[BLYP] trirutile zinc tantalate, tantalum-site sodium, 1/8 substitution: total magnetic moment per cell = 3.917 Bohr magnetons, maximum local spin moment = 0.924 Bohr magnetons
[HSEsol] (001)-oriented ordered PbS₀.₅Se₀.₅ surface in I4₁/amd, slab thickness = 9.0 Å: VBM depth below vacuum = 4.7 eV
[HSE06 hybrid DFT] Y₄OsBr₄ in C2/c, osmium-site rhenium, 1/4 substitution: maximum local spin moment = 0.079 Bohr magnetons
[r2SCAN meta-GGA] Co₂AgS₄ in I4₁/amd, silver-site bismuth, 1/4 substitution: N(E) within ~0.4 eV of EF = 0.343 states/eV per atom
[r²SCAN+SOC] CaSn2S3 in I4/mmm: volume = 24 Å^3/atom
[PET-OMat-S (machine-learned potential)] USAs in P4/nmm, neutral interstitial arsenic, 24-atom simulation cell, with respect to the elemental phases: formation energy E_f = 3.2 eV
[DD-RSH-CAM] ferroelectric potassium dihydrogen phosphate: calculated largest energy gap near the Fermi level = 10.63 eV, calculated energy of the lowest unoccupied state relative to the highest occupied state = 10.63 eV; vs experiment: KH2PO4 (tetragonal paraelectric, I-42d): band gap 7.6 eV
[HSE06 hybrid DFT] CrRu₂ in C2/m: calculated band-gap energy = 0.0 eV
[MS1] β-germanium nitride: calculated largest energy gap near the Fermi level = 2.555 eV, calculated energy of the lowest unoccupied state relative to the highest occupied state = 2.555 eV
[r2SCAN meta-GGA] (100)-oriented NaBGeO₄ surface in I4̄, slab thickness = 12.1 Å: VBM depth below vacuum = 6.7 eV
[r2SCAN meta-GGA] (112̄0)-oriented ordered Ba₀.₅Sr₀.₅CuSi surface in P3̄m1, slab thickness = 8.2 Å: WF = 3.1 eV
[PET-OMat-S (machine-learned potential)] RuCo₄AlSi₄ in Amm2: speed of sound (shear waves, polycrystal) = 2.973 km s⁻¹, Debye temperature from elastic wave velocities = 443.0 K
[DFT (PBEsol)] (100)-oriented ordered SnS₀.₂Se₀.₈ surface in I4/mmm, slab thickness = 6.3 Å: average nearest-neighbor distance ⟨dNN⟩ = 2.757 Å, slab thickness between the outermost nuclei = 4.039 Å, closest atom–atom distance = 2.640 Å
[r²SCAN+SOC] (100)-oriented LaPtAuSi₂ surface in P4/nmm, slab thickness = 12.9 Å: N(E) within ~0.2 eV of EF = 0.458 states/eV per atom
[r²SCAN+SOC] La₂Cu₄P₃ in I4̄m2: N(E) within ~0.4 eV of EF = 0.447 states/eV per atom
[r²SCAN+SOC] PtNi₃Si₄ in P2₁/m, silicon-site tin (next to 6 Ni and 2 Si), 1/16 substitution: N(E) within ~0.4 eV of EF = 0.284 states/eV per atom
[HSE06 hybrid DFT] (101̄1)-oriented SrLa₂ surface in P3̄m1, slab thickness = 9.3 Å: calculated band-gap energy = 0.0 eV
[HSE06+D3(BJ)] CuInHf₂O₆ in R3, neutral interstitial hafnium, 70-atom simulation cell: calculated largest energy gap near the Fermi level = 2.097 eV, calculated energy of the lowest unoccupied state relative to the highest occupied state = 2.097 eV
[r²SCAN+SOC] Au2SnBi in Pmmn: N(E) within ~0.2 eV of EF = 0.396 states/eV per atom
[HSE06 hybrid DFT] WPt2Ge3 in Pmc21, (010) surface, 9.3 Å film (remark: doubtful: it includes the strain energy of another functional's geometry): surface formation energy = 2.5 J/m²
[HSE06 hybrid DFT] TiPdTe4 in P-3m1, Co substituting for Pd, 1 in 4: N(E) within ~0.4 eV of EF = 0.321 states/eV per atom
[HSE06 hybrid DFT] (001)-oriented IrNi₂ surface in I4/mmm, slab thickness = 15.4 Å: WF = 4.8 eV
[DFT (PBEsol)] AcIrCoO₆ in P312, neutral interstitial actinium, 27-atom simulation cell: maximum change in position of a host atom = 0.745 Å
[r2SCAN meta-GGA] K₂PtTe₂ in C2/m, tellurium-site phosphorus, 1/14 substitution: lattice parameter a = 8.872 Å, cell parameter along the b axis = 10.26 Å, lattice parameter c = 3.966 Å, ⟨dNN⟩ (dopant site, 2-fold coordination) = 2.325 Å, change in average atomic volume = -1.170 %
[TM] LaIr in P63/mmc: N(E) within ~0.2 eV of EF = 0.383 states/eV per atom, mean Fermi speed = 4.602 10⁵ m/s
[DFT-LDA] (110)-oriented MgZrPdCu surface in F4̄3m, slab thickness = 11.3 Å (remark: doubtful: it includes the strain energy of another functional's geometry): surface formation energy = 1.6 J/m²
[vdW-DF-C09] Sr₃LaMgIn₃ in R3m (remark: doubtful: it includes the strain energy of another functional's geometry): energy relative to the composition-weighted average of La₄MgIn₃ and Sr₄MgIn₃ in their R3̄m forms = 17.04 meV/atom
[PET-OMat-S (machine-learned potential)] BaHfP2 in C2/m: compression modulus = 74 GPa
[rVV10] Zr₂TiMoSe₈ in C2/m, 2D form, 1-layer-thick film: cleavage energy = 0.5 J/m²
[DFT (PBEsol)] CaIrO3 in R-3 (remark: doubtful): volume = 12 Å^3/atom; vs experiment: CaIrO3 (Cmcm): volume 11.34 Å³/atom (diffraction)
[DFT (PBEsol)] dihafnium silicide in I4/mcm, silicon-site rhodium, 1/8 substitution: substitution energy = 1.3 eV
[HSE06 hybrid DFT] (100)-oriented Cs₃H₂F surface in I4/mmm, slab thickness = 4.3 Å: VBM depth below vacuum = 3.6 eV